crystal  symmetry  functional  remark  result  experiment
CuBi₃SrS₆  Pmc2₁  DFT (r2SCAN)  -  C11 104 GPa; C12 31.3 GPa; C13 23.7 GPa; C22 68.3 GPa; C23 27.5 GPa; C33 48.8 GPa  -
VMg₅O₆  C2/m  r2SCAN+U  -  C44 125 GPa; C55 126 GPa; C66 130 GPa; C15 7.2 GPa; C25 -7.3 GPa; C35 -0.4 GPa  -
Mg₆ScLa₂  P6/mmm  DFT (r2SCAN)  -  C11 83.6 GPa; C12 21.1 GPa; C13 17.7 GPa; C33 65.7 GPa; C44 18.1 GPa  -
C14H9ClN2O2S  P-1  r2SCAN+rVV10  -  C11 22.1 GPa; C12 7.1 GPa; C13 14.6 GPa; C22 18.8 GPa; C23 6.1 GPa; C33 30.1 GPa  -
Ca3Hf2TaN6  C2/m  DFT (r2SCAN)  -  C46 10.2 GPa  -
Pt₅HfAs  P4/mmm  DFT (r2SCAN)  -  C11 278 GPa; C12 193 GPa; C13 164 GPa; C33 257 GPa; C44 45.6 GPa; C66 97.1 GPa  -
SnBa₆O₂  C2/m  r2SCAN+rVV10  elastically unstable  C44 -5.6 GPa; C55 6.0 GPa; C66 14.6 GPa; C15 -1.0 GPa; C25 0.7 GPa; C35 2.7 GPa  -
Al₂TaZr  Pnma  DFT (r2SCAN)  -  C11 189 GPa; C12 93.4 GPa; C13 89.2 GPa; C22 183 GPa; C23 110 GPa; C33 204 GPa  -
yttrium aluminum garnet (YAG)  -  DFT (r2SCAN)  -  C11 336 GPa; C12 113 GPa; C44 115 GPa  C11 = 334 GPa (295 K), C12 = 110.7 GPa (garnet, single crystal, 298 K), C44 = 115 GPa (ultrasonic velocities)
C₁₂H₆O₂S₂  P2₁/c  r2SCAN+rVV10  -  C11 45.3 GPa; C12 4.1 GPa; C13 13.0 GPa; C22 17.7 GPa; C23 8.6 GPa; C33 17.1 GPa  -
Al₄PdIrCa₂  Amm2  DFT (r2SCAN)  -  C11 121 GPa; C12 64.9 GPa; C13 28.3 GPa; C22 154 GPa; C23 26.3 GPa; C33 76.6 GPa  -
C14H18F2N6O6  P-1  r2SCAN+rVV10  -  C11 35.2 GPa; C12 20.6 GPa; C13 18.9 GPa; C22 21.5 GPa; C23 15.1 GPa; C33 38.9 GPa  -
BaZnBiSb  I4/mmm  r2SCAN+rVV10  -  C11 81.3 GPa; C12 33.0 GPa; C13 25.1 GPa; C33 52.6 GPa; C44 23.9 GPa; C66 38.1 GPa  -
HoCoSi  Pnma  DFT (r2SCAN)  -  C11 220 GPa; C12 47.0 GPa; C13 82.7 GPa; C22 211 GPa; C23 74.0 GPa; C33 110 GPa  -
Ti₃Mn₅O₁₆  Cm  r2SCAN+U  -  C11 295 GPa; C12 94.2 GPa; C13 84.7 GPa; C22 310 GPa; C23 82.9 GPa; C33 209 GPa  -
spinel hafnium(IV) nitride  -  DFT (r2SCAN)  -  C11 335 GPa; C12 177 GPa; C44 123 GPa  -